First-principles data

Task: estimate the HSE03 result for La3Zn2Sn (#123).
Answer: calculated energy gap 0.00 eV

Task: estimate the SevenNet-0 (machine-learned potential) result for CsKAsF6 (#156) (remark: without LO-TO splitting).
Answer: highest phonon wavenumber at q = 0 (without LO–TO splitting) 441 cm^-1

Task: estimate the HSE06+D3(BJ) result for AuPSe4 (#2).
Answer: cell volume per atom 26.7 Å^3/atom

Task: estimate the AM05 result for Sc3ZnO (#221).
Answer: cell volume per atom 16.1 Å^3/atom

Q: What does r²SCAN give for Ba3Fe2PbSe9 (#164) (remark: without LO-TO splitting)?
A: The highest phonon wavenumber at q = 0 (without LO–TO splitting) is 211 cm^-1.

Q: What does AM05 give for La2Pt2Al (#71) (using the La2Ni2Al cell parameters)?
A: The electronic density of states near the Fermi level (within about 0.2 eV) is 0.644 states/eV per atom.

Q: What does r²SCAN give for scheelite-type YVO4 (I41/a)?
A: The lowest optical phonon frequency at Γ (imaginary shown as negative) is 151.8 cm^-1, the isotropic average of the lattice thermal conductivity tensor at 300 K is 7.393 W/(m K), the phonon thermal conductivity perpendicular to the c-axis at 300 K is 7.894 W/(m K), the lattice contribution to the c-axis thermal conductivity at 300 K is 6.391 W/(m K) and the directionally averaged lattice thermal conductivity at 300 K without isotope scattering is 7.397 W/(m K).
Experiment gives YVO4 (I41/amd) a thermal conductivity of 9.5 W/(m K) (single crystal, along c, undoped, approximate literature average) and a thermal conductivity of 8.9 W/(m K) (in the basal plane, 295 K, quasi-one-dimensional flash method).

Task: estimate the r²SCAN result for V5Si (#166) (remark: doubtful: the cells may differ in a second way, such as a distortion that only some of them made, so their differences needn't come from the stated change; without LO-TO splitting).
Answer: highest phonon wavenumber at q = 0 (without LO–TO splitting) 531 cm^-1